{"compound": "Heusler Co2MnGa", "space_group": "Fm-3m, cubic", "method": "GAM", "N(E) within ~0.4 eV of E_F [states/eV per atom]": 0.892, "spin polarisation near the Fermi level [%]": -19.30, "maximum local spin moment [μ_B]": 3.110, "measured": "ordered moment 3 μB (L21, for Mn)"}
{"compound": "LaIrCoSi2", "space_group": "I-4m2, tetragonal", "system": "point defect Vac(Si) (q = 0), supercell of 25 atoms", "method": "DFT (r2SCAN)", "mean radial shift ⟨Δr⟩ of the defect's first neighbours (negative if inward) [Å]": 0.045, "greatest distance moved by any host atom [Å]": 0.143}
{"compound": "Sr4IrPt3Si4", "space_group": "I-42m", "method": "DFT (r2SCAN)", "E_form [eV atom⁻¹]": -0.80}
{"compound": "SnGe3S2TeSe", "space_group": "Cm", "method": "DFT (PBEsol)", "mean atomic volume [A^3/atom]": 22.7}
{"compound": "Ti2TaSi6", "space_group": "C222, orthorhombic", "system": "point defect Hf(Ta), 1/4 substitution", "method": "hybrid DFT (HSE06)", "N(E) within ~0.4 eV of E_F [states/eV per atom]": 0.262}
{"compound": "Cu6TaNbSe8", "space_group": "I-4m2, tetragonal", "system": "point defect Sb(Se) (next to 3 Cu and 1 Ta), 1/16 substitution", "method": "BEEF-vdW", "remark": "doubtful: it includes the strain energy of another functional's geometry", "energy of substitution [eV]": 1.90}
{"compound": "Ba2WO5", "space_group": "Pnma", "system": "P substituting for O (site 3 of 4), 1 in 20", "method": "hybrid DFT (HSE06)", "remark": "doubtful: a missing or small moment may come from starting with too little spin, or none", "computed widest DOS gap near the Fermi level E_F [eV]": 1.484, "total spin magnetic moment of the cell [μ_B]": 0.000, "maximum local spin moment [μ_B]": 0.000, "measured": "undoped Ba2WO5 (Pnma): band gap 3.9 eV (powder, UV-vis diffuse reflectance)"}
{"compound": "Ti2Pt12ZnGa", "space_group": "I4/mmm, tetragonal", "method": "DFT (PBEsol)", "N(E) within ~0.4 eV of E_F [states/eV per atom]": 0.538, "alloy formation enthalpy from the P4/mmm parent compounds TiPt6Ga and TiPt6Zn [meV/atom]": -1.725}
{"compound": "Pt4Ni", "space_group": "I4/m, tetragonal", "system": "(110) facet, 8.6 Å slab", "method": "DFT (r2SCAN)", "mean NN distance [Å]": 2.616, "geometric slab thickness excluding atomic radii [Å]": 7.375, "shortest interatomic distance d_min [Å]": 2.576}
{"compound": "Rb2CdF2Cl2", "space_group": "I4/mmm, tetragonal", "method": "hybrid DFT (HSE06)", "electron band mass [m_e]": 0.47}
{"compound": "Sr2Au2Bi", "space_group": "Cmmm, orthorhombic", "system": "(110) facet, 13.5 Å slab", "method": "DFT (r2SCAN)", "surface formation energy [J/m²]": 0.85}
{"compound": "VPt3Se5Te3", "space_group": "P3m1, trigonal", "system": "point defect Sb(Te) (site 2 of 3), 1/9 substitution", "method": "PBEsol+DMFT", "largest long-lived d-shell local moment in the paramagnetic state [μ_B]": 1.943, "instantaneous d-shell moment (maximum over sites) [μ_B]": 2.462}